crystal & space group & method & volume [Å³/atom] & experiment \\
\hline
triclinic Au₄Cu₇Ge & P1̄, triclinic & DFT (r2SCAN) & 14.4 & - \\
orthorhombic CoCa₂ & Pnma, orthorhombic & r²SCAN+rVV10 & 30.0 & - \\
hexagonal Ga₂Sm & P6/mmm, hexagonal & DFT (r2SCAN) & 21.7 & volume 21.66 Å³/atom (diffraction) \\
triclinic FeHgHF₆ & P1, triclinic & r²SCAN+U & 12.6 & - \\